Calculated properties

PET-MAD-S 1.6 (machine-learned potential) predicts that anatase titanium(IV) oxide (biaxial ε_∥ = +3%, (001) plane) (remark: without LO-TO splitting) has an ω_max(Γ) of 556 cm-1. Measurements on unstrained TiO2 (anatase, I41/amd) find a highest zone-centre phonon of 639 cm⁻¹ (powder, Raman).
DFT-PBEsol predicts that a free-standing 2D crystal of cobaltous chloride has a vacuum work function of 5.97 eV.
DFT-PBEsol predicts that wurtzite GaN (P63mc) (+2% uniaxial strain along [1-100]) has a lattice parameter a of 3.225 Å, a c of 5.166 Å, a density of 6.057 g/cm^3, an average nearest-neighbour interatomic distance of 1.951 Å, a shortest Ga–neighbor distance in the first coordination shell of 1.951 Å and a largest Ga–ligand distance in the first coordination shell of 1.960 Å. As measured, unstrained GaN (P63mc) has a = 3.19 Å (300 K). As measured, unstrained GaN (hexagonal, P63mc) has a density of 6.1 g/cm³ (293 K).
PET-OMat-S (machine-learned potential) predicts that SnPt₂Te₆ (P3̄m1) (remark: doubtful: it includes the strain energy of another functional's geometry) has a heat of formation of -0.31 eV atom⁻¹.
DFT-PBE gives ordered InP₀.₅Sb₀.₅ (P3m1) (same cell size and shape as In₂PAs) (remark: without LO-TO splitting) an ω_max(Γ) of 321 cm-1.
DFT-PBEsol gives rock-salt TiN (Fm-3m) (+1% uniaxial strain along [001]) (remark: without LO-TO splitting) an ω_max(Γ) of 540 cm-1.
SCAN predicts that hafnium(IV) silicate (Cmmm) ([010]–[100] shear strain: +4.5%) has a hole effective mass (harmonic mean over directions) of 1.792 m_0, a ΔE vs. the undeformed cell of 4.929 meV per atom and a shear stress τ of 3.518 GPa.
EAM (force field) gives TaWCo (P3m1) (remark: without LO-TO splitting) an ω_max(Γ) of 230 cm-1.
LAK predicts that KScTi₂O₆ (Pmm2) has a cell volume per atom of 12.7 Å³/atom.
PBE+rVV10L predicts that YLuAl₂O₆ (I4̄2m) (same cell size and shape as LaLuAl₂O₆) has a calculated bandgap energy of 3.71 eV.
DFT-PBE predicts that WMn₂₂B₆ (F4̄3m) has a lattice parameter a of 10.54 Å.
rSCAN gives Ti4GeSi7 (C2) a calculated bandgap energy of 0.00 eV.
DFT-PBE gives wurtzite-derived zinc silicon nitride (uniaxial strain ∥ [010]: -1.5%) a cell volume per atom of 10.5 Å³/atom.
DFT-PBEsol gives Ba2PbTi3O9 (P-3m1) a Debye temperature Θ_D from the average sound velocity of 569.5 K.
PET-OMAD-S (machine-learned potential) gives ordered Ge₀.₉₃₇₅Si₀.₀₆₂₅ (P3m1) ((0001)-plane biaxial strain: +2.4%, cell clamped out of plane) a ΔE vs. the undeformed cell of 11.99 meV per atom and a ⟨σ_∥⟩ (tension positive) of 3.366 GPa.
PET-MAD-S 1.6 (machine-learned potential) gives ordered Ge₀.₂₅Si₀.₇₅ (P3m1) (same cell size and shape as SnSi₃) (remark: without LO-TO splitting) an ω_max(Γ) of 434 cm-1. In experiments on Ge0.25Si0.75 (diamond-type random alloy, Fd-3m), the highest zone-centre phonon is 502 cm⁻¹ (film, 300 K, Raman scattering).
DFT-PBE predicts that ordered W₀.₅Mo₀.₅ (Cmmm) has a heat of formation of -0.01 eV atom⁻¹.
DFT-PBEsol gives hexagonal lutetium sesquioxide a B_0 of 163 GPa. Experimentally, Lu2O3 (Ia-3) has a bulk modulus of 139 GPa (293 K).
r2SCAN+D3(BJ) gives Al₂Ga₆Te₃Se₃S₂ (Pm) a calculated smallest direct gap of 1.325 eV.
DFT-r2SCAN predicts that SnPbZrTiO₆ (Imm2) (biaxial ε_∥ = +1.2%, (001) plane) has a largest O–ligand distance in the first coordination shell of 2.110 Å and an out-of-plane strain ε_⊥ for the (001) orientation of -2.124 %.
DFT-PBEsol predicts that FeNi₂Sn₃ (Cmmm) has a cell volume per atom of 16.7 Å³/atom.
DFT-PBEsol gives lithium indium ditelluride (Imma) a B_0 of 40 GPa.
PBEsol+U predicts that BaCoSO (Cmcm) ((100)-plane biaxial strain: +2%, cell clamped out of plane) has a highest spin magnetic moment among all atomic sites of 2.624 Bohr magnetons. Experiment gives unstrained BaCoSO (orthorhombic, BaZnSO type, Cmcm) an ordered moment of 3.017 μB (single crystal, for Co, 100 K, neutron Laue diffraction refinement).
SevenNet-0 (machine-learned potential) gives high-temperature hexagonal caesium copper trichloride (under 3 GPa pressure) a cell volume per atom of 24.2 Å³/atom. In the lab, CsCuCl3 (P6122) at ambient pressure shows a volume of 26.94 Å³/atom (diffraction).
DFT-PBEsol predicts that HfTa₂Nb₂N₅ (I4/mmm) has a heat of formation of -1.33 eV atom⁻¹.
DFT (LDA) predicts that lonsdaleite (carbon) (under 4 GPa pressure) has a hole effective mass (harmonic mean over directions) of 0.463 m_0. Experimentally, C (diamond, Fd-3m) has a hole mass of 1.1 m_e (single crystal, 1e+16 carriers per cm³, 300 K, type IIb, p-type, optical).
r2SCAN+rVV10 gives brucite-type CdH₂O₂ (uniaxial strain ∥ [112̄0]: +4.5%) an average electron effective mass of 0.33 m_0.
revPBE predicts that ScGa₂AlO₆ (R3) ([112̄0]–[11̄00] shear strain: +3.6%) has an average electron effective mass of 0.37 m_0.
PET-OMat-S (machine-learned potential) gives Pd2Ga (P-62m) a cell volume per atom of 15.1 Å³/atom. In experiments on Pd2Ga (Pnma), the volume is 14.54 Å³/atom (diffraction).
DFT-PBEsol predicts that AgCu2Al3 (P2/m) (+1.5% shear strain between [100] and [010]) has a N(E) within ~0.2 eV of E_F of 0.314 states/eV per atom and a ΔE vs. the undeformed cell of 0.323 meV per atom.
WC gives MnS (P63/mmc) (-2.4% uniaxial strain along [11-20]) (remark: doubtful) a N(E) within ~0.2 eV of E_F of 0.106 states/eV per atom.
SevenNet-l3i5+D3(BJ) (machine-learned potential) predicts that Ba₂HgB₂O₆ (R3̄m) (remark: without LO-TO splitting) has an ω_max(Γ) of 1160 cm-1.